Computed values

DFT-LDA predicts that VSe2 (vanadium diselenide) (space group R3m, rhombohedral) (3 GPa) has a density of states within about 0.2 eV of the Fermi level of 0.952 states/eV per atom, a mean Fermi velocity of 2.067 10⁵ m/s, a spin polarisation near the Fermi level of -10.42 % and a largest spin moment on one atom of 0.285 μB.

N12 gives Ti3Pd (space group Pm-3n, cubic) a density of states within about 0.2 eV of the Fermi level of 1.383 states/eV per atom.

DFT-LDA predicts that Sn2S3Te (space group P3m1, trigonal) has a density of states within about 0.2 eV of the Fermi level of 0.285 states/eV per atom.

SG4 gives Ti2Pt2NiCuAl2 (space group P-4m2) (-1% uniaxial strain along [001]) a density of states within about 0.2 eV of the Fermi level of 0.635 states/eV per atom, an energy relative to the unstrained cell of 0.140 meV/atom and a uniaxial stress, positive in tension of -0.347 GPa.

DFT-LDA predicts that VO (vanadium monoxide) (space group P4/nmm, tetragonal) has a density of states within about 0.2 eV of the Fermi level of 0.770 states/eV per atom and a mean Fermi velocity of 3.406 10⁵ m/s.

DFT (PBEsol) gives HfTi2Mo (space group Immm, orthorhombic) (cell parameters taken from HfTi2Cr) a density of states within about 0.2 eV of the Fermi level of 1.109 states/eV per atom and a mean Fermi velocity of 3.311 10⁵ m/s.

WC+SOC gives CdO (space group Fm-3m) (on the lattice of CaO) a density of states within about 0.2 eV of the Fermi level of 0.276 states/eV per atom and a mean Fermi velocity of 2.233 10⁵ m/s.

DFT (PBEsol) gives IrCuAl2 (space group P63mc) a density of states within about 0.2 eV of the Fermi level of 0.404 states/eV per atom, a shear modulus (Hill average) of 56.51 GPa, a Young's modulus (Hill average) of 151.6 GPa, an elastic constant C11 of 256.4 GPa, an elastic constant C12 of 99.93 GPa and an elastic constant C13 of 119.6 GPa.

DFT (PBEsol) predicts that Mg2RuGa3 (space group R-3m, rhombohedral) ((0001) in-plane biaxial strain of -1%) has a density of states within about 0.2 eV of the Fermi level of 0.378 states/eV per atom, an energy relative to the unstrained cell of 1.894 meV/atom and a mean in-plane stress, positive in tension of -1.886 GPa.

rMS-RPBEl predicts that Hf2TaNbC4 (space group I4/mmm, tetragonal) has a density of states within about 0.2 eV of the Fermi level of 0.284 states/eV per atom.

DFT (PBEsol) gives Ta2GaB (space group R3m, rhombohedral) (cell parameters taken from Ta2GaC) a density of states within about 0.2 eV of the Fermi level of 0.293 states/eV per atom and a mean Fermi velocity of 5.252 10⁵ m/s.

DFT (PBEsol) gives NiIr2 (space group P-3m1) (on the lattice of RuIr2) a density of states within about 0.2 eV of the Fermi level of 1.393 states/eV per atom, a mean Fermi velocity of 3.682 10⁵ m/s, a spin polarisation near the Fermi level of -18.94 %, a largest spin moment on one atom of 0.372 μB, a Drude plasma energy (mean over directions) of 7.307 eV and a Drude plasma energy (in the basal plane) of 7.532 eV.

HSE06 hybrid DFT predicts that NbTe2 (niobium ditelluride) (space group R3m, rhombohedral) has a density of states within about 0.2 eV of the Fermi level of 0.766 states/eV per atom and a mean Fermi velocity of 3.213 10⁵ m/s.

HSE06 hybrid DFT gives CdSn3Se4 (space group P4/mmm, tetragonal) (shear strain of +4.5% between the [100] and [001] directions) a density of states within about 0.2 eV of the Fermi level of 0.048 states/eV per atom, an energy relative to the unstrained cell of 3.038 meV/atom and a shear stress of 0.816 GPa.

HSEsol gives CrB-type YGe (space group Cmcm) (+1.6% biaxial strain in the (001) plane) a density of states within about 0.2 eV of the Fermi level of 0.379 states/eV per atom, a mean Fermi velocity of 5.841 10⁵ m/s, an energy relative to the unstrained cell of 7.168 meV/atom and a mean in-plane stress, positive in tension of 3.014 GPa.

DFT (PBEsol) gives PtNi (space group R-3m, rhombohedral) ((11-20)-plane biaxial strain: +1%, cell clamped out of plane) a density of states within about 0.2 eV of the Fermi level of 1.503 states/eV per atom, a mean Fermi velocity of 3.285 10⁵ m/s, a spin polarisation near the Fermi level of -65.62 %, a largest spin moment on one atom of 0.780 μB, an energy relative to the unstrained cell of 4.615 meV/atom and a mean in-plane stress, positive in tension of 5.446 GPa. In the lab, unstrained Ni0.5Pt0.5 (alloy, Fm-3m) shows an ordered moment of 0.28 μB (for Ni, magnetic diffuse neutron scattering).

HSE06+D3(BJ) predicts that TiSSe (space group P3m1, trigonal) has a density of states within about 0.2 eV of the Fermi level of 0.112 states/eV per atom.

DFT (PBEsol) gives ScRhNiCd (space group F-43m, cubic) a density of states within about 0.2 eV of the Fermi level of 0.589 states/eV per atom and a mean Fermi velocity of 3.537 10⁵ m/s.

HSE06+D3(BJ) predicts that WZrS2Se2 (space group P3m1, trigonal) (cell parameters taken from WVS2Se2) has a density of states within about 0.2 eV of the Fermi level of 0.181 states/eV per atom.

r2SCAN meta-GGA predicts that Li2PtGa (space group F-43m, cubic) has a density of states within about 0.2 eV of the Fermi level of 0.322 states/eV per atom, a mean Fermi velocity of 9.124 10⁵ m/s, a Drude plasma energy (mean over directions) of 7.550 eV and a resistivity times mean free path, ρλ (mean over directions) of 8.636 10⁻¹⁶ Ω m².

r2SCAN meta-GGA gives L12 trinickel aluminide ([001] axis strained uniaxially by +2%) a density of states within about 0.2 eV of the Fermi level of 0.565 states/eV per atom, a mean Fermi velocity of 3.113 10⁵ m/s, a spin polarisation near the Fermi level of -62.41 %, a largest spin moment on one atom of 0.354 μB, an energy relative to the unstrained cell of 2.118 meV/atom and a uniaxial stress, positive in tension of 3.161 GPa. In experiments on unstrained Ni3Al (cubic Cu3Au type (L1_2), Pm-3m), the ordered moment is 0.075 μB (for Ni, magnetisation).

DFT-LDA gives Ti5Re3 (space group P4/mmm) a density of states within about 0.2 eV of the Fermi level of 1.253 states/eV per atom.

r²SCAN+rVV10 predicts that WReS3Se (space group P3m1, trigonal) has a density of states within about 0.2 eV of the Fermi level of 0.464 states/eV per atom.

DFT (PBEsol) gives Ti4IrAu (space group P4/mmm, tetragonal) a density of states within about 0.2 eV of the Fermi level of 0.498 states/eV per atom, a shear modulus (Hill average) of 73.32 GPa, a Young's modulus (Hill average) of 192.0 GPa, an elastic constant C11 of 276.3 GPa, an elastic constant C12 of 105.4 GPa and an elastic constant C13 of 143.5 GPa.

DFT-LDA predicts that CsCdBi (space group P4/nmm, tetragonal) (shear strain of +1.8% between the [100] and [001] directions) has a density of states within about 0.2 eV of the Fermi level of 0.119 states/eV per atom, an energy relative to the unstrained cell of 0.167 meV/atom and a shear stress of 0.088 GPa.

DFT (PBEsol) gives ScSnN (space group P-6m2) a density of states within about 0.2 eV of the Fermi level of 0.258 states/eV per atom.

HSE03 predicts that Ti3RhZn2 (space group P4mm, tetragonal) has a density of states within about 0.2 eV of the Fermi level of 0.476 states/eV per atom.

HSE12+SOC predicts that NbAu (space group P21/m) has a density of states within about 0.2 eV of the Fermi level of 0.571 states/eV per atom and a mean Fermi velocity of 5.472 10⁵ m/s.

WC predicts that LaAl2Si2 (space group P-3m1, trigonal) has a density of states within about 0.2 eV of the Fermi level of 0.388 states/eV per atom.

AM05 gives SrRuGe3 (space group I4mm, tetragonal) a density of states within about 0.2 eV of the Fermi level of 0.555 states/eV per atom.

HISS predicts that 1T-titanium ditelluride (shear strain of +4.5% between the [1-100] and [11-20] directions) has a density of states within about 0.2 eV of the Fermi level of 0.248 states/eV per atom and a mean Fermi velocity of 4.377 10⁵ m/s.

DFT-LDA gives ErCu4Zn (space group F-43m) (on the lattice of ScCu4Zn) a density of states within about 0.2 eV of the Fermi level of 3.023 states/eV per atom, a spin polarisation near the Fermi level of -84.40 % and a largest spin moment on one atom of 2.510 μB.